Computed values

HfPtS4 (space group P2/m), -1.2% biaxial strain in the (100) plane
functional: DFT-HSE06
calculated direct band gap: 1.848 eV

AgAsBr4 (space group P2/m), at a pressure of 1 GPa
functional: DFT (LDA)
calculated direct band gap: 0.758 eV

GaNbO4 (space group Pmc21), +2.25% shear strain between [100] and [010]
functional: DFT-PBE
calculated direct band gap: 2.070 eV

Ti2N2O (space group I4/mmm)
functional: DFT-HSE06
calculated direct band gap: 2.064 eV

ordered W0.5Mo0.5S2, free-standing 2D crystal
functional: RPBE
calculated direct band gap: 1.746 eV

calcite-type GaBO3, [1-100] axis strained uniaxially by -1%
functional: HSE06@PBE
calculated direct band gap: 6.084 eV

LaYIn2O6 (space group P4/mmm), at 1.5 GPa
functional: DFT-PBEsol
calculated direct band gap: 1.988 eV

YGe2SbTe5 (space group P3m1), +2.4% strain along [0001], no Poisson relaxation
functional: DFT-r2SCAN
calculated direct band gap: 0.630 eV

Mg2ZnO3 (space group I4/mmm), shear strain of +4.5% between the [001] and [110] directions
functional: GW (G0W0 from PBEsol)
calculated direct band gap: 5.164 eV

ScCuOSe (space group Pmm2)
functional: PBE0
remark: doubtful: the step to a band edge, which was taken from another method's bands, may not hold here
calculated direct band gap: 1.898 eV

PbSrTi2O6 (space group P4/mmm)
functional: r²SCAN+rVV10
calculated direct band gap: 2.342 eV

ZrGeSi2O8 (space group C2), -4.5% (100) biaxial strain
functional: GLLB-SC
calculated direct band gap: 7.844 eV

ordered InSe0.75S0.25 (space group P3m1), [1-100] axis strained uniaxially by -1%
functional: PBE+D3
calculated direct band gap: 0.447 eV

MnGa2O4 (space group Fd-3m)
functional: DFT (LDA)
calculated direct band gap: 0.947 eV

Sn3Pb3SeS2Te3 (space group Cm)
functional: HSE06@PBE
calculated direct band gap: 0.628 eV

SrAlSnH (space group P3m1)
functional: HSE06@PBE
calculated direct band gap: 1.672 eV

ScAlO3 (space group R3m)
functional: GW (G0W0 from PBE)
calculated direct band gap: 5.316 eV

ordered Mg0.25Cd0.75S (space group Amm2)
functional: DFT-r2SCAN
calculated direct band gap: 1.984 eV

anti-CdCl2-type Cs2O (space group R-3m), at a pressure of 1.5 GPa
functional: PBE0
calculated direct band gap: 3.931 eV
observed: Cs2O (R-3m) at ambient pressure: smallest direct gap = 2.2 eV (powder, 4.2 K, optical absorption)

cubic perovskite CsCdF3 (space group Pm-3m), +3% (111) biaxial strain
functional: DFT-PBE
calculated direct band gap: 3.850 eV

Ga2AlN3 (space group Cm), +1.5% biaxial (001) strain at constant perpendicular cell length
functional: PBE0@PBE
calculated direct band gap: 4.088 eV
observed: Ga2AlN3 (alloy, P63mc): band gap = 4.09 eV (film, photoluminescence peak)

ordered Ge0.2Si0.8C (space group I-4)
functional: GFN1-xTB (tight binding)
calculated direct band gap: 2.506 eV

YTaO4 (space group I-4m2)
functional: GW (G0W0 from PBE)
calculated direct band gap: 4.666 eV
observed: YTaO4 (C2/c): band gap = 5.0 eV (transmittance)

SnSi7C8 (space group P3m1), +0.8% biaxial strain in the (0001) plane
functional: revPBE+D3(BJ)
calculated direct band gap: 2.654 eV